Simulation summary

With revPBE, we obtain for AlB3N4 (P-6m2) a computed minimum vertical band gap of 2.404 eV.
Calculations on InGa3P4 (R3m) with GW (G0W0@PBE) yield a computed minimum vertical band gap of 1.913 eV.
With HSE06@PBE, we obtain for Ba3AsPO8 (R3m) (uniaxial ε_[0001] = +4.5%, ε⊥ = 0) a computed minimum vertical band gap of 6.293 eV.
Calculations on calcite-type aluminum orthoborate (R-3c) with DFT (PBEsol) yield a computed minimum vertical band gap of 5.913 eV.
With hybrid DFT (HSE06), we obtain for Hf2ZrTiO8 (Pmm2) (at 5 GPa) a computed minimum vertical band gap of 3.848 eV.
Calculations on Pb3Mg3Sb2WO14 (P321) with DFT (PBE) yield a computed minimum vertical band gap of 2.573 eV.
Calculations on K2PtCl6-type rubidium hexachlorotitanate with DFT (LDA) yield a computed minimum vertical band gap of 2.044 eV.
With DFT (r2SCAN), we obtain for In6P5As (C222) ((001) plane strained biaxially by +1.2%) a computed minimum vertical band gap of 0.727 eV.
With HSE06@PBE, we obtain for InGaAl2AsP2Sb (Pm) (+2.25% shear strain between [001] and [010]) a computed minimum vertical band gap of 0.932 eV.
Calculations on ordered Ga0.5Al0.5P0.5Sb0.5 (P3m1) with GW (G0W0@PBE) yield a computed minimum vertical band gap of 0.769 eV.
With DFT (PBE), we obtain for InGaAl2Sb4 (P-4m2) a computed minimum vertical band gap of 0.283 eV.
With SCAN, we obtain for 3C-silicon carbide (-1.5% uniaxial strain parallel to [001]) a computed minimum vertical band gap of 5.051 eV. In experiments on unstrained SiC (cubic, F-43m), the smallest direct gap is 6.0 eV (300 K).
With DFT (LDA), we obtain for silver tantalate (R-3c) (+3% uniaxial strain parallel to [1-100]) a computed minimum vertical band gap of 1.748 eV.
Calculations on ordered Hf0.25Zr0.75O2 (P-4m2) (-4.5% equibiaxial strain in (001), other strain components zero) with HSE06@PBE yield a computed minimum vertical band gap of 6.404 eV.
With DFT (PBEsol), we obtain for niobium pentoxide (Pbam) (+1% uniaxial strain parallel to [010]) a computed minimum vertical band gap of 2.563 eV. As measured, unstrained Nb2O5 (orthorhombic, Pbam) has a band gap of 3.5 eV.
With hybrid DFT (HSE06), we obtain for SrFCl (P4/nmm) (constrained to the SrFBr lattice) a computed minimum vertical band gap of 6.767 eV.
With HSEsol, we obtain for GaB3N2P2 (Pmm2) a computed minimum vertical band gap of 2.061 eV.
Calculations on disilicon dinitride oxide (Cmc2_1) (-1% uniaxial strain parallel to [100]) with DFT (PBE) yield a computed minimum vertical band gap of 4.993 eV.
With hybrid DFT (HSE06), we obtain for Ba2ZrSnO6 (Fm-3m) a computed minimum vertical band gap of 5.878 eV. When BaZr0.5Sn0.5O3 (alloy, Pm-3m) is measured, the band gap is 4.2 eV (UV-vis diffuse reflectance at room temperature).
Calculations on NaNbSe2 (P63/mmc) with PBE0@PBE yield a computed minimum vertical band gap of 2.341 eV.
With HSEsol, we obtain for In2GeHfO7 (Cm) a computed minimum vertical band gap of 3.900 eV.
Calculations on Ba2WTeO8 (I-4) with HSE06@PBE yield a computed minimum vertical band gap of 5.003 eV.
With DFT (PBE), we obtain for RbAuC2N2 (R-3) (-1.6% biaxial strain in the (0001) plane) a computed minimum vertical band gap of 3.272 eV.
Calculations on a 2D sheet of ScGe2SbS5 (biaxially strained in plane by +0.5%) with SCAN yield a computed minimum vertical band gap of 0.987 eV.
Calculations on strontium zirconate (Pm-3m) (constrained to the SrTiO3 lattice) with optB88-vdW yield a computed minimum vertical band gap of 3.596 eV.
With DFT (LDA), we obtain for BaZrTi2O7 (Imma) a computed minimum vertical band gap of 2.455 eV.
With PW91, we obtain for ordered Mo0.5W0.5O3 (P4/mmm) a computed minimum vertical band gap of 0.247 eV.
With optB88-vdW, we obtain for MgGeNP (P3m1) (-1% uniaxial strain parallel to [11-20]) a computed minimum vertical band gap of 1.884 eV.
Calculations on lead scandium tantalate (P4/mmm) with DFT (PBE) yield a computed minimum vertical band gap of 2.095 eV.
With B3LYP, we obtain for HfTeF2 (P4/mmm) a computed minimum vertical band gap of 0.992 eV.
Calculations on CdC6 (P6/mmm) with hybrid DFT (HSE06) (remark: doubtful: the k-mesh, or the interpolation on it, may be too coarse) yield a computed minimum vertical band gap of 0.260 eV.
With HSE06@PBE, we obtain for CsGeClI2 (Pmmm) a computed minimum vertical band gap of 2.733 eV.